Calculated properties

Crystal  Space group  System  Method  Remark  Calculated VBM–CBM gap [eV]  experimental value
monoclinic potassium sodium gold carbide (KNa2Au3C6)  C2/m, no. 12  -  DSH  -  3.1  -
NiSn4  P4/nbm  (100) surface, 12.5 Å film  GGA-PBEsol  -  0.0  -
ramsdellite-type titanium dioxide  -  (100)-oriented surface, 4.7 Å slab  MS2  -  3.6  bulk TiO2 (anatase, I41/amd): band gap 3.2 eV
Ni2Cu  C2/c  (001) surface, 8.1 Å film  HSEsol  -  0.0  -
triclinic iron cobalt palladium boride (FeCo4Pd3B8)  P1, no. 1  -  HISS  -  0.0  -
MgCd4O5  I4/m  (001) surface, 4.6 Å film  HSE12  -  2.1  -
tetragonal magnesium yttrium germanide (MgYGe)  I4/mmm, no. 139  (001)-oriented surface, 22.7 Å slab  r²SCAN  -  0.0  -
monoclinic HfPtS3Se  Pm, no. 6  -  HSE06+D3  -  1.5  -
cubic YbPb3 intermetallic  Pm-3m, no. 221  -  GGA-PBEsol  -  0.0  band gap 0 eV (L1_2, a metal, no gap)
Nb3CoRu2Si3  Amm2  -  GGA-PBEsol  -  0.0  -
palladium silicide (Pd4Si)  -  film, in (101) orientation,, thickness ~9 Å, Pt replacing the outermost Pd atoms  HSEsol  -  0.0  -
cubic sodium radium iridium hydride (NaRaIrH6)  F-43m, no. 216  (110)-oriented surface, 5.6 Å slab  HSE  -  4.2  -
orthorhombic ZnInNO  Pca21, no. 29  -  HISS  -  2.1  -
monoclinic yttrium aluminum silicide (Y2Al3Si2)  C2/m, no. 12  (100)-oriented surface, 9.9 Å slab  HSE  -  0.0  -
cubic Mg3Ga intermetallic  Pm-3m, no. 221  -  HSE  -  0.0  -
CuGeO3  C2/m  -  HSE06+D3  not the ground state  3.5  CuGeO3 (orthorhombic chain germanate, Pmma): band gap 3.5 eV (optical absorption)
SrCuAs  -  (11-20) film, about 8 Å thick (on the ordered crystal's own axes), with P for the outermost As  HISS  -  1.2  -
Fe2Co3Ni2 intermetallic  -  film, in (100) orientation,, about 8 Å thick, orientation given in the ordered crystal's axes, with manganese in place of the outermost iron  HSE  -  0.0  -
rhombohedral WB2 (tungsten diboride)  R-3m, no. 166  (11-20)-oriented surface, 4.5 Å slab  HSE  -  0.0  bulk WB2 (P63/mmc): band gap 0 eV (metallic, no gap)
tetragonal EuVO4 (europium orthovanadate)  I41/a, no. 88  -  GGA-PBEsol  -  0.0  -
Sn2Mo2S5Se3  Cm  -  HSE06+D3  -  0.9  -
K2LiAgSe2  P-4m2  -  HSE  -  2.2  -
tetragonal yttrium ruthenium antimonide (YRuSb2)  P4/nmm, no. 129  (100)-oriented surface, 13.0 Å slab  HSE  -  0.0  -
tetragonal CaAuPb2 intermetallic  P4/nmm, no. 129  -  HISS  -  0.0  -